At the PBEsol level, VTaHfC3 (P3m1) (keeping the VTaNbC3 lattice) shows a ρλ figure of merit for c-axis transport of 17.94 10⁻¹⁶ Ω m².
At the PW91 level, Hf2TiMoSi4 (Pmmm) (external pressure of 8 GPa) shows a density of states within about 0.2 eV of the Fermi energy of 0.601 states/eV per atom.
At the HSE06@PBE level, ordered Sn0.25Ge0.75O2 (C2/m) (uniaxial [001] strain of +1%) shows a calculated bandgap of 3.39 eV.
At the PBE level, ordered Si2.5Ge0.5N4 (Pm) (+3% (001) biaxial strain) (remark: doubtful) shows a strain energy of 25.08 meV per atom.
When unstrained GdRh3B (cubic perovskite, Pm-3m) is measured, the saturation moment per atom is 1.374 μB (ceramic, 2 K, isothermal magnetisation). At the PBE level, perovskite-type GdRh3B (uniaxial [001] strain of -3.6%, laterally clamped) shows a net magnetic moment μ of 1.38 μB per atom.
In the lab, Mg0.5Zn0.5O (alloy, P63mc) shows a band gap of 4.5 eV (film). According to PBE, ordered Mg0.5Zn0.5O (R3m) (+1% (0001) biaxial strain) has a calculated minimum direct band gap of 1.600 eV.
According to PBEsol, ZrTa5C6 (P2/m) has a density of states within about 0.4 eV of the Fermi energy of 0.307 states/eV per atom.
At the revPBE level, Mn4ZnO8 (C2/m) shows a V/N of 11.6 Å³ per atom.
According to PBEsol, ordered Zr0.5Ti0.5As (P-6m2) (P-6m2 ordering, 9% unlike pairs) has a density ρ of 6.530 g cm⁻³, a mean nearest-neighbor separation of 2.604 angstrom, a unit-cell parameter a of 3.699 angstrom and a cell length c of 24.81 angstrom.
Measurements on Fe3NiN (Pm-3m) find a saturation moment per atom of 1.44 μB. At the revTPSS level, Fe3NiN (Pm-3m) shows a net magnetic moment μ of 1.61 μB per atom.
At the PBEsol level, CdCu3O4 (Pm) (external pressure of 5 GPa) shows a N(EF) of 0.581 states/eV per atom.
At the PBEsol level, NaBiHf2O6 (P4/mmm) (external pressure of 20 GPa) shows a V/N of 12.4 Å³ per atom.